Computed values

In2Se5 (No. 5); r2SCAN+rVV10; density: 5.26 g/cm³; energy above competing phases: 39 meV/atom; cohesive energy: 3.13 eV/atom
BaCu9Si4 (I4/mcm), (001) surface; r2SCAN (remark: on (001), C next to Cu, O to Ba, Cu and Si); energy of CO2's fragments side by side in r2SCAN: -1.10 eV
Ti4Rh3 (R-3); r2SCAN; formation energy: -0.71 eV/atom
barium hexafluorophosphate (No. 115); r2SCAN+rVV10; net magnetic moment: 0.00 μB/atom
AlCa2F7 (No. 62); r2SCAN+rVV10; volume: 12.6 Å³/atom; vs measured: volume = 12.84 Å³/atom (diffraction)
Ru3Mo (No. 187), single copper impurity atom; r2SCAN; heat of solution of Cu: 0.01 eV; heat of solution of Cu at saturation: 0.01 eV; change of volume by one atom of Cu: -3.6 Å³; excess of the heat at saturation over that from the element: 0.00 eV
HgLa2O4 (No. 12); DD-RSH-CAM with spin-orbit coupling; theoretical band gap: 4.89 eV
Pt4La5(001) slab (No. 12); r2SCAN; work function: 2.68 eV